{"formula": "Nb3InN", "sg": "Cmcm", "xc": "HSEsol", "calculated band gap [eV]": 0.00}
{"formula": "Nb3Ni2", "sg": "P63/mmc, no. 194", "xc": "PBEsol", "density of states within about 0.2 eV of the Fermi level [states/eV per atom]": 1.219}
{"formula": "Ca2Sc3Se6", "sg": "C2/m", "case": "on the lattice of Ca2Sc3S6", "xc": "MACE-MPA-0 (machine-learned potential)", "shear modulus (Hill average) [GPa]": 46.92, "Young's modulus (Hill average) [GPa]": 118.5, "Poisson's ratio (Hill average)": 0.263, "longitudinal speed of sound in a polycrystal [km/s]": 5.518, "transverse speed of sound in a polycrystal [km/s]": 3.128, "elastic Debye temperature [K]": 371.3}
{"formula": "Mg2La3YO8", "sg": "Amm2", "xc": "TASK", "onset of strong absorption (10 per μm) [eV]": 5.979, "reflectance at 589 nm [%]": 10.91, "refractive index at 589 nm": 1.986, "extinction coefficient at 589 nm": 0.000, "refractive index at 193 nm": 2.712, "extinction coefficient at 193 nm": 0.553}
{"formula": "β-TiIr", "sg": "Pm-3m, no. 221", "xc": "HSE06", "remark": "doubtful", "mean Fermi velocity [10⁵ m/s]": 7.244}
{"formula": "WRhNi2", "sg": "I4/mmm, no. 139", "xc": "PBEsol", "bulk modulus [GPa]": 285}
{"formula": "SnGeS3", "sg": "P-31m", "xc": "PET-OMat-S (machine-learned potential)", "remark": "doubtful: it includes the strain energy of another functional's geometry", "formation energy [eV/atom]": -0.28}
{"formula": "KNaTa2O6", "sg": "Amm2", "case": "+3% biaxial strain in the (100) plane", "xc": "r²SCAN", "calculated band gap [eV]": 3.03}
{"formula": "CdSnO2", "sg": "I-42d, no. 122", "xc": "PBEsol", "volume [Å³/atom]": 17.5}
{"formula": "SrCo2O3", "sg": "Cmmm, no. 65", "xc": "BEEF-vdW", "density of states within about 0.2 eV of the Fermi level [states/eV per atom]": 0.900, "spin polarisation near the Fermi level [%]": -70.89}
{"formula": "Cd3Mg3SSe5", "sg": "Cm, no. 8", "xc": "r²SCAN", "electron effective mass [m_e]": 0.18}
{"formula": "Sr2ZnPBi", "sg": "Cmc21", "case": "at 4 GPa", "xc": "PBEsol+D3", "volume [Å³/atom]": 25.4}
{"formula": "SiGe", "sg": "P4122", "xc": "MS2", "volume [Å³/atom]": 21.4}
{"formula": "HfMn2Cu", "sg": "P4/mmm", "xc": "PBEsol", "calculated band gap [eV]": 0.00}
{"formula": "La3GeN2", "sg": "I4/mmm, no. 139", "xc": "RPA@r²SCAN", "formation energy [eV/atom]": -0.94}
{"formula": "Zr3Rh2PdAlIn2", "sg": "Amm2, no. 38", "case": "biaxial ε_∥ = -2%, (001) plane", "xc": "PET-OMAD-S (machine-learned potential)", "volume [Å³/atom]": 17.8}
{"formula": "MnNi5Fe2", "sg": "I4/mmm, no. 139", "xc": "PBEsol", "density of states within about 0.2 eV of the Fermi level [states/eV per atom]": 0.837, "spin polarisation near the Fermi level [%]": -14.82, "largest spin moment on one atom [μB]": 3.163}
{"formula": "In3Ga4SbAs6", "sg": "R3m, no. 160", "xc": "PET-OMat-S (machine-learned potential)", "lowest optical phonon at the zone centre (negative if imaginary) [cm⁻¹]": 25.71}
{"formula": "SrCa2Te3", "sg": "P-3m1", "xc": "r²SCAN", "lattice constant a [Å]": 4.593, "lattice constant c [Å]": 11.26, "density [g/cm³]": 4.445, "mean distance to the nearest neighbour [Å]": 3.229}
{"formula": "HfPdCu", "sg": "I4mm, no. 107", "case": "biaxial ε_∥ = -1%, (110) plane", "xc": "SevenNet-l3i5 (machine-learned potential)", "energy relative to the unstrained cell [meV/atom]": 2.940, "mean in-plane stress, positive in tension [GPa]": -3.059}
{"formula": "ZrNbC2", "sg": "P4/mmm, no. 123", "xc": "r²SCAN", "density [g/cm³]": 7.147, "mean distance to the nearest neighbour [Å]": 2.290, "lattice constant a [Å]": 3.250, "lattice constant c [Å]": 4.579, "mean distance from the Zr site to its 6 nearest neighbours [Å]": 2.295}
{"formula": "Hg3Bi2S2Cl8", "sg": "C2/m, no. 12", "xc": "r²SCAN+D4", "electron effective mass [m_e]": 1.42}
{"formula": "BiOF", "sg": "R-3m, no. 166", "case": "at p = 6 GPa", "experiment": "BiOF (P4/nmm) at ambient pressure: volume 14.66 Å³/atom (diffraction)", "xc": "PET-MAD-S 1.6 (machine-learned potential)", "volume [Å³/atom]": 14.5}
{"formula": "NaNCO", "sg": "R3m, no. 160", "case": "at p = 4 GPa", "xc": "PBEsol", "remark": "without LO-TO splitting", "highest zone-center phonon [cm-1]": 2314}
{"formula": "YPd2Zn", "sg": "Pmma, no. 51", "xc": "SevenNet-0 (machine-learned potential)", "lowest optical phonon at the zone centre (negative if imaginary) [cm⁻¹]": 23.43}
{"formula": "KHgH3", "sg": "Pm-3m, no. 221", "xc": "LDA+SOC", "calculated band gap [eV]": 0.00}
{"formula": "Ag2HgSnS2Se2", "sg": "P1, no. 1", "case": "P1-type order, 50% pairs of dissimilar atoms", "xc": "PBEsol", "volume [Å³/atom]": 25.7}
{"formula": "Sn2Cd3STe4", "sg": "C2/m, no. 12", "xc": "SevenNet-l3i5 (machine-learned potential)", "remark": "without LO-TO splitting", "highest zone-center phonon [cm-1]": 179}
{"formula": "HgSnSe", "sg": "R3m, no. 160", "xc": "HSE06", "calculated smallest direct gap [eV]": 1.603}
{"formula": "CaCu3Si2", "sg": "P6/mmm", "xc": "r²SCAN", "bulk modulus [GPa]": 103}
{"formula": "Si6CSn4Ge", "sg": "P1, no. 1", "case": "biaxial ε_∥ = -1.5%, (010) plane", "xc": "MS-B86bl", "remark": "doubtful: the gap is so narrow that the bands may be crossed or inverted", "calculated band gap [eV]": 0.05}
{"formula": "MoGe2", "sg": "P6222, no. 180", "case": "biaxial ε_∥ = -0.75%, (0001) plane", "xc": "HSE06", "calculated smallest direct gap [eV]": 0.882, "energy relative to the unstrained cell [meV/atom]": 1.840, "mean in-plane stress, positive in tension [GPa]": -2.700}